{"formula": "HfSn2Te6", "sg": "P-3m1", "case": "+2% biaxial strain in the (0001) plane, other dimensions held", "xc": "r2SCAN+SOC", "calculated energy band gap [eV]": 0.00}
{"formula": "InAl2NP2", "sg": "I-4m2", "case": "-1.5% uniaxial strain along [001]", "xc": "TASK", "calculated energy band gap [eV]": 1.26}
{"formula": "RbCl2F", "sg": "P4/mmm", "xc": "DD-r2SCANH", "calculated energy band gap [eV]": 5.82}
{"formula": "Ca6Se3O2", "sg": "C2/m", "xc": "LAK", "calculated energy band gap [eV]": 0.52}
{"formula": "HgZn5S4Te2", "sg": "R3", "case": "+3% shear strain between [11-20] and [0001]", "xc": "DFT-HSE06", "calculated energy band gap [eV]": 1.52}
{"formula": "CsCl-type strontium telluride", "experimental value": "SrTe (Fm-3m): smallest direct gap = 3.6 eV (optical spectroscopy)", "xc": "vdW-DF3-opt2", "calculated energy band gap [eV]": 0.35}
{"formula": "3R-tungsten disulfide", "case": "+3% shear strain between [1-100] and [11-20]", "experimental value": "unstrained WS2 (3R, R3m): optical gap = 2.07 eV", "xc": "mTASK", "calculated energy band gap [eV]": 1.43}
{"formula": "Cd2Zn2S3Se", "sg": "Pmm2", "xc": "DD-RSH-CAM", "calculated energy band gap [eV]": 2.78}
{"formula": "Li2YAlO4", "sg": "I-42m", "case": "on the lattice of Li2LaAlO4", "xc": "DFT-r2SCAN", "calculated energy band gap [eV]": 5.30}
{"formula": "Zr2N", "sg": "I41/amd", "case": "+1.5% biaxial strain in the (001) plane", "xc": "r2SCAN+SOC", "calculated energy band gap [eV]": 0.00}
{"formula": "NiBiTe", "sg": "P3m1", "xc": "PBEsol+DMFT", "calculated energy band gap [eV]": 0.00}
{"formula": "ordered GaP0.5Sb0.5", "sg": "R3m", "case": "-1.2% biaxial strain in the (0001) plane", "xc": "DFT-HSE06", "calculated energy band gap [eV]": 0.32}
{"formula": "GaAl2B2P5", "sg": "Imm2", "xc": "SCAN", "calculated energy band gap [eV]": 0.71}
{"formula": "Ti2Pd2Ni2InAl", "sg": "P-4m2", "case": "on the lattice of Ti2Pd2Au2InAl", "xc": "DFT-PBEsol", "calculated energy band gap [eV]": 0.00}
{"formula": "TiCuAg", "sg": "I4mm", "xc": "HSE12s", "calculated energy band gap [eV]": 0.00}
{"formula": "BiSbGeO5", "sg": "Cm", "xc": "r2SCAN0", "calculated energy band gap [eV]": 4.76}